{"formula": "delafossite CuInO₂", "sg": "R3̄m, no. 166", "xc": "PBEsol", "volume per atom [A^3/atom]": 13.6, "measured": "volume 13.60 Å³/atom (diffraction)"}
{"formula": "MgVS₂", "sg": "C2/m, no. 12", "xc": "HSE06", "volume per atom [A^3/atom]": 16.9}
{"formula": "Ru₂Pt", "sg": "P3̄m1, no. 164", "case": "at 20 GPa", "xc": "BEEF-vdW", "volume per atom [A^3/atom]": 14.1}
{"formula": "Sc2Nb2Fe2SiGe3", "sg": "Cm", "xc": "r2SCAN", "volume per atom [A^3/atom]": 15.8}
{"formula": "C₁₀H₁₂N₂O₈S₂", "sg": "P1̄, no. 2", "case": "at 0.5 GPa", "xc": "HSE06+D3(BJ)", "volume per atom [A^3/atom]": 10.0, "measured": "C10H12N2O8S2 (P-1) at ambient pressure: volume 10.53 Å³/atom (diffraction)"}
{"formula": "Mg2Cu", "sg": "Fm-3m", "xc": "LDA", "volume per atom [A^3/atom]": 19.3, "measured": "Mg2Cu (Fddd): volume 18.22 Å³/atom (diffraction)"}
{"formula": "CaGe4O9", "sg": "C2", "case": "-0.5% biaxial strain in the (010) plane", "xc": "r2SCAN", "volume per atom [A^3/atom]": 12.1}
{"formula": "Ru2Hf2C3", "sg": "C2/m", "case": "+1.5% uniaxial strain along [001]", "xc": "r2SCAN", "volume per atom [A^3/atom]": 12.5}
{"formula": "CaAgGa3", "sg": "I-4m2", "xc": "LDA", "volume per atom [A^3/atom]": 18.8}
{"formula": "Mn₅CoZn₄", "sg": "P4/mmm, no. 123", "xc": "r²SCAN+rVV10", "volume per atom [A^3/atom]": 13.6}
{"formula": "FeRh₄In₅", "sg": "P4/mmm, no. 123", "xc": "MACE-MPA-0 (machine-learned potential)", "volume per atom [A^3/atom]": 16.9}
{"formula": "CsPdO₆Br", "sg": "P312, no. 149", "xc": "SevenNet-l3i5 (machine-learned potential)", "volume per atom [A^3/atom]": 17.5}
{"formula": "ordered Zn₀.₂₅Hg₀.₇₅S", "sg": "P4̄3m, no. 215", "xc": "vdW-DF3-opt1", "volume per atom [A^3/atom]": 24.0}
{"formula": "Mn₂Fe₃Al₄", "sg": "P3̄m1, no. 164", "case": "at 12 GPa", "xc": "LDA", "volume per atom [A^3/atom]": 10.7}
{"formula": "ordered Hf₀.₅Ti₀.₅VN", "sg": "Pm, no. 6", "xc": "PBEsol", "remark": "doubtful: the cell's symmetry or starting geometry may have kept it from a lower structure", "volume per atom [A^3/atom]": 11.9}
{"formula": "L12 CrPt₃", "sg": "Pm3̄m, no. 221", "xc": "HSE12s", "volume per atom [A^3/atom]": 14.8, "measured": "volume 14.52 Å³/atom (diffraction)"}
{"formula": "ordered Ta₀.₆₂₅Nb₀.₃₇₅N", "sg": "Amm2, no. 38", "xc": "PBEsol", "volume per atom [A^3/atom]": 10.4}
{"formula": "MgV2S4", "sg": "Imm2", "case": "at 4 GPa", "xc": "LDA", "volume per atom [A^3/atom]": 15.5}
{"formula": "D0a MoNi₃", "xc": "HSE06", "volume per atom [A^3/atom]": 11.4, "measured": "volume 11.90 Å³/atom (diffraction)"}
{"formula": "Ta₃FeCo₇Sn", "sg": "R3m, no. 160", "xc": "PBEsol", "volume per atom [A^3/atom]": 12.4}
{"formula": "AuSi", "sg": "P6₃/mmc, no. 194", "xc": "r²SCAN-L", "volume per atom [A^3/atom]": 18.4}
{"formula": "Rh2O3(II)-type Fe₂O₃", "xc": "rigid-ion Morse (force field)", "volume per atom [A^3/atom]": 9.2, "measured": "Fe2O3 (R-3c): volume 10.06 Å³/atom (diffraction)"}
{"formula": "TiPd austenite", "xc": "MEAM (force field)", "volume per atom [A^3/atom]": 15.6, "measured": "volume 16.08 Å³/atom (diffraction)"}
{"formula": "ScPt₂Ga₇", "sg": "I4/mmm, no. 139", "xc": "r2SCAN", "volume per atom [A^3/atom]": 17.3}